{"compound": "rhombohedral GaO3V", "space_group": "R-3", "method": "vdW-DF2", "remark": "doubtful: it includes the strain energy of another functional's geometry", "formation energy [eV per atom]": -2.14}
{"compound": "CoNiAl2", "space_group": "P21", "system": "(100) surface, 9.1 Å film", "method": "DFT (r2SCAN)", "surface energy [J/m²]": 2.00}
{"compound": "ordered AlSe0.5S0.5", "system": "neutral Se monovacancy (V_Se) in a sheet, 36-atom host supercell", "method": "DFT-PBEsol", "height between the outermost atoms [Å]": 5.121, "mean outward shift of the defect site's first shell of neighbours [Å]": -0.281, "largest shift of a host atom [Å]": 0.347}
{"compound": "Zr3GeO8", "space_group": "P2/m", "method": "DFT-PBEsol", "volume [Å³ per atom]": 11.9, "experiment": "Zr3GeO8 (I-42m): volume 10.91 Å³/atom (diffraction)"}